Calculated properties

Task: estimate the DFT (PBEsol) result for Cu2As (P4/nmm) (remark: without LO-TO splitting).
Answer: highest phonon wavenumber at q = 0 (without LO–TO splitting) 235 cm-1

Task: estimate the PET-OMat-S (machine-learned potential) result for TaVMoC2 (R3m) (remark: without LO-TO splitting).
Answer: highest phonon wavenumber at q = 0 (without LO–TO splitting) 664 cm-1

Task: estimate the Stillinger-Weber (force field) result for CdZnS2 (P-4m2) (-2.4% biaxial strain in the (001) plane) (remark: without LO-TO splitting).
Answer: highest phonon wavenumber at q = 0 (without LO–TO splitting) 462 cm-1

Task: estimate the Stillinger-Weber (force field) result for wurtzite ZnS (P63mc) (+1% uniaxial strain along [0001], other dimensions held) (remark: without LO-TO splitting).
Answer: highest phonon wavenumber at q = 0 (without LO–TO splitting) 470 cm-1
Experimentally, unstrained ZnS (F-43m) has a highest zone-centre phonon of 278 cm⁻¹ (at 16 K, by Raman scattering).

Q: What does PET-OMAD-S (machine-learned potential) give for KScO2 (R-3m) (remark: without LO-TO splitting)?
A: The highest phonon wavenumber at q = 0 (without LO–TO splitting) is 514 cm-1.

Q: What does DFT (PBEsol) give for zinc-blende CdS (F-43m) (remark: without LO-TO splitting)?
A: The highest phonon wavenumber at q = 0 (without LO–TO splitting) is 235 cm-1.
Experiment gives CdS (F-43m) a highest zone-centre phonon of 246 cm⁻¹ (film, 4.1 nm, 100 K, in situ resonant Raman).

Q: What does PET-OMAD-S (machine-learned potential) give for InAl2P2N (I-4m2) (remark: without LO-TO splitting)?
A: The highest phonon wavenumber at q = 0 (without LO–TO splitting) is 483 cm-1.

Task: estimate the PET-OMAD-S (machine-learned potential) result for half-Heusler TiPdGe (remark: without LO-TO splitting).
Answer: highest phonon wavenumber at q = 0 (without LO–TO splitting) 247 cm-1